Calculated properties

Crystal	Symmetry	System	Theory	Remark	Highest phonon wavenumber at q = 0 (without LO–TO splitting) [cm^-1]	measured
wurtzite GaN	P63mc	-1.6% biaxial strain in the (11-20) plane	DFT-PBEsol	without LO-TO splitting	702	unstrained GaN (P63mc): highest zone-centre phonon = 692 cm⁻¹ (300 K, inelastic x-ray scattering)
ordered ZnS<sub>0.75</sub>Se<sub>0.25</sub>	P-43m, #215	-	DFT-PBEsol	without LO-TO splitting	310	-
TiTaGe<sub>2</sub>	R-3m, #166	-	PET-OMAD-S (machine-learned potential)	without LO-TO splitting	285	-
AlGaN2	P-4m2	-	DFT-PBEsol	without LO-TO splitting	767	-
B2 AuZn	Pm-3m	+1% uniaxial strain along [111], other dimensions held	DFT-PBEsol	without LO-TO splitting	142	-
MgSiS<sub>3</sub>	R-3, #148	-	PET-OMAD-S (machine-learned potential)	without LO-TO splitting	465	-
fluorite-type LaH2	Fm-3m	-	DFT-PBEsol	without LO-TO splitting	962	-
ScAuGe	F-43m	-	DFT-PBEsol	without LO-TO splitting	230	-